First-principles data

Zr3Cu2AuGa3Sn3 in P-1 by r²SCAN -> bulk elastic modulus 112 GPa
MgCdPt2In2 in P-4m2 by WC (remark: doubtful: it includes the strain energy of another functional's geometry) -> formation enthalpy -0.5 eV per atom
Co2NiSi3P6 in #5 by r²SCAN -> average distance from Ni to its 4 nearest neighbors 2.183 Å, average distance from Co to its 4 nearest neighbors 2.152 Å
tungsten diselenide (WSe2) in #186 by HISS (remark: doubtful: it includes the strain energy of another functional's geometry) -> ΔE relative to 2H 3.73 meV atom⁻¹
Li2HgSiSe3Te in Cm by GGA-PBEsol -> harmonic mean of the directional hole effective masses 0.844 m_e, G_VRH 13.32 GPa, polycrystalline Young's modulus (Hill) 35.42 GPa, Γ-point frequency of the computational cell's topmost phonon branch 425.2 1/cm, ν (Hill average) 0.329, aggregate compressional wave velocity VP 3.216 km/s
monoclinic barium bismuthate in #12, (001) in-plane biaxial strain of -2% by r²SCAN -> atomic volume 16 Å^3/atom [lab value: unstrained BaBiO3 (C2/m): volume = 16.42 Å³/atom (diffraction)]
CrSi in P213 by PET-OMAD-S (machine-learned potential) -> bulk elastic modulus 206 GPa
Tl2HfZrS4Cl2 in Pm by HSE -> atomic volume 27 Å^3/atom